| crystal | space group | system | theory | remark | result | experimental value |
|---|---|---|---|---|---|---|
| CuHg(SeO3)2 | P21/c | - | BLYP | it relaxed far from the starting structure | spin magnetic moment of Cu 0.57 Bohr magnetons | - |
| portlandite (calcium hydroxide) | - | - | GGA-PBE | - | lattice parameter a 3.620 Å; unit-cell parameter c 5.002 Å | a = 3.593 Å (portlandite, cadmium iodide type) |
| cubic titanium tetrabromide | - | - | PBE+D3 | - | atomic volume 34.5 A^3/atom | volume 35.67 Å³/atom (diffraction) |
| orthorhombic neodymium orthoferrite | - | r2SCAN+U relaxed structure | r2SCANh | 4f levels left out | calculated min. direct gap 3.10 eV | optical gap 2.06 eV (orthorhombic) |